r²SCAN run on Sn3Ni2La2Sb (space group Pmma) finished: density = 7.66 g/cm³, energy above competing phases = 68 meV/atom, cohesive energy = 4.41 eV/atom, states at Fermi level = 0.44 per eV per atom
r²SCAN+rVV10 run on NaCl-type lanthanum monotelluride finished: density = 6.56 g/cm³, cohesive energy = 5.21 eV/atom, states at Fermi level = 0.694 per eV per atom; vs experiment: density = 6.68 g/cm³ (cubic, theoretical density)
r²SCAN run on α-vanadyl sulfate finished: volume = 11 Å³/atom; vs experiment: volume = 11.48 Å³/atom (diffraction)
r²SCAN run on Zr5TaC6 (space group C2/m) finished: bulk modulus = 248 GPa
r²SCAN run on CsTa14Si14N35 (space group P-6) finished: volume = 13 Å³/atom
r²SCAN run on Sn2K3CsCl8 (space group P1) finished: formation energy = -1.8 eV/atom
r²SCAN run on YMg3AsO16S3 (space group P-4m2) finished: volume = 11 Å³/atom
r²SCAN+rVV10 run on Sn3Cu8Li2 (space group P-3m1) finished: volume = 14 Å³/atom